Computed values

[HSE] SrN (strontium mononitride) (space group C2/m, #12): theoretical least direct gap = 1.14 eV
[HSE] rutile-type zirconium(IV) oxide (space group P4_2/mnm, #136): theoretical least direct gap = 5.28 eV, theoretical band gap with spin-orbit coupling = 5.24 eV, density = 5.35 g/cm³, energy above competing phases = 51 meV/atom; vs measured: ZrO2 (baddeleyite, P21/c): density = 5.826 g/cm³; ZrO2 (monoclinic, P21/c): smallest direct gap = 5.3 eV (electron energy loss spectroscopy); ZrO2 (phase not stated): band gap = 5.6 eV